Simulation summary

Within PBE+D3(BJ), montroydite (HgO) (space group Pnma) (+2.25% shear strain between [001] and [100]) (remark: doubtful) is found to have a static dielectric constant of 11.7. As measured, unstrained HgO (Pnma) has a static permittivity of 12.6 (298 K, red form, at 100 kHz).
w-BN was studied in LDA, where its theoretical band gap equals 5.04 eV. In the lab, BN (phase not stated) shows a band gap of 6.4 eV (300 K, indirect).
Within AM05, K2AgVSe4 (space group Fddd) is found to have a volume of 29.1 Å³ per atom. Experimentally, it has a volume of 28.67 Å³/atom (diffraction).
Within WC, Pb2SeTe (space group R-3m) is found to have a theoretical smallest direct gap of 0.408 eV. Experiment gives PbSe0.5Te0.5 (alloy, Fm-3m) a band gap of 0.3 eV (300 K, optical gap).
Within LDA, CuPt-ordered GaAlAs2 (space group R3m) (-2.25% uniaxial strain along [0001], other dimensions held) is found to have a mean distance to the nearest neighbour of 2.410 Å, a shortest distance from Ga to its first shell of neighbours of 2.413 Å and a longest distance from Ga to its first shell of neighbours of 2.430 Å.
alpha-B was studied in CHGNet 0.3.0 (machine-learned potential), where its lowest optical phonon at the zone centre (negative if imaginary) equals 88.30 cm⁻¹.
CaNiB3O7 (space group Cmme) was studied in r²SCAN, where its largest spin moment on one atom equals 0.950 μB.
NbWHf2O8 (space group Immm) was studied in r²SCAN (remark: doubtful: it includes the strain energy of another functional's geometry), where its formation energy equals -2.97 eV per atom.
KLaRu2O6 (space group P4/mmm) was studied in r²SCAN (remark: doubtful), where its magnetic moment equals 0.00 μB per atom.
MgZnPI (space group P3m1) was studied in GW (G0W0 from PBE), where its theoretical smallest direct gap equals 1.946 eV.
TiSi3O8 (space group Pmm2) was studied in PBE, where its density equals 4.135 g/cm³, its mean distance to the nearest neighbour equals 1.796 Å, its lattice constant a equals 6.134 Å, its lattice constant b equals 6.142 Å, its lattice constant c equals 5.545 Å and its mean distance from the Ti site to its 6 nearest neighbours equals 1.924 Å.
Within PBE+U, KMgCrF6 (space group Imma) is found to have a volume of 15.4 Å³ per atom.
GeSiN2O (space group P21) (+1.2% biaxial strain in the (001) plane) was studied in PBEsol, where its energy relative to the unstrained cell equals 2.827 meV/atom and its mean in-plane stress, positive in tension equals 2.993 GPa.
Within PBE, Cs2FBr (space group P4/mmm) is found to have a density of 4.515 g/cm³, a mean distance to the nearest neighbour of 3.455 Å, a lattice constant a of 4.022 Å, a lattice constant c of 8.291 Å and a mean distance from the F site to its 8 nearest neighbours of 3.385 Å.
BaCdPF (space group P4/nmm) was studied in CHGNet 0.3.0 (machine-learned potential), where its volume equals 23.5 Å³ per atom.
Pb6SSe5 (space group C2/m) (at 2 GPa) was studied in SevenNet-l3i5 (machine-learned potential), where its volume equals 28.4 Å³ per atom.
NbN (space group P63mc) was studied in PBE (remark: doubtful: it includes the strain energy of another functional's geometry), where its formation energy equals -0.78 eV per atom. Measurements on NbN (phase not stated) find a formation enthalpy of -59 kcal/mol (298 K).
Within LDA, InAl2N3 (space group P3m1) (-1.5% biaxial strain in the (0001) plane) is found to have a theoretical band gap of 1.24 eV.
TaW3Ag (space group Cm) (-2% uniaxial strain along [001]) was studied in r²SCAN, where its energy relative to the unstrained cell equals 7.794 meV/atom and its uniaxial stress, positive in tension equals -7.702 GPa.
Within GW (G0W0 from LDA), HCl (space group I4mm) (at 4 GPa) is found to have a theoretical band gap of 7.46 eV.
Sr2HfTiO6 (space group I4/m) (-0.5% biaxial strain in the (001) plane) was studied in PBEsol, where its volume equals 12.6 Å³ per atom.
GeSi3O8 (space group C2) (-2.4% uniaxial strain along [100]) was studied in LDA, where its hole mass (harmonic mean over directions) equals 2.442 m_e.
Within HSE06, RbThCuS3 (space group Cmcm) is found to have a theoretical band gap of 3.03 eV.
Mg2STe (space group Cm) was studied in SevenNet-0 (machine-learned potential), where its formation energy equals -1.11 eV per atom.